Calculated properties

HSEsol gives tetragonal AgIn3As2Se2 in P-4m2, tetragonal a computed lowest direct bandgap of 0.44 eV, a ρ of 5.76 g/cm3 and an E_compound − E_competing phases of 8 meV atom⁻¹.
HSE06 gives monoclinic RaAgAuGeS4 in C2, monoclinic a computed lowest direct bandgap of 1.90 eV.
HSE06 predicts that CaTi2O5 in Pmmn has a computed lowest direct bandgap of 4.83 eV.
HSE06 predicts that Cs2(SH)(SeH) in Pm has a computed lowest direct bandgap of 3.97 eV and a computed band gap in the presence of spin-orbit coupling of 3.84 eV.
HSE06+D3 gives monoclinic Ge2P2Se6 in P21/c, monoclinic a computed lowest direct bandgap of 2.18 eV, a computed band gap in the presence of spin-orbit coupling of 2.11 eV, a ρ of 4.71 g/cm3 and an E_compound − E_competing phases of 45 meV atom⁻¹. In the lab, Ge2P2Se6 (amorphous) shows a density of 3.9 g/cm³ (glass).
HSE06 gives rhombohedral Ag3BiS3 in R3c, rhombohedral a computed lowest direct bandgap of 2.42 eV, a computed band gap in the presence of spin-orbit coupling of 1.55 eV, a ρ of 6.30 g/cm3 and an E_compound − E_competing phases of 12 meV atom⁻¹.
HSE06 predicts that monoclinic SrCaNCl in P21/m, monoclinic has a computed lowest direct bandgap of 3.15 eV.
HSE06 gives SnRuTe in P21/c a computed lowest direct bandgap of 0.74 eV.
HSE06 predicts that InAlSi2Se6 in I4/mcm has a computed lowest direct bandgap of 2.16 eV.
HSE06 gives Na2Mo2O7 in Cmce a computed lowest direct bandgap of 4.58 eV.
HSE06 gives rhombohedral Ba2Sr2ZrW3O6N6 in R-3m, rhombohedral a computed lowest direct bandgap of 0.21 eV and a computed band gap in the presence of spin-orbit coupling of 0.05 eV.
HSE06 gives LaCl3 in Cmcm a computed lowest direct bandgap of 5.14 eV. In the lab, LaCl3 (P63/m) shows a band gap of 7.0 eV.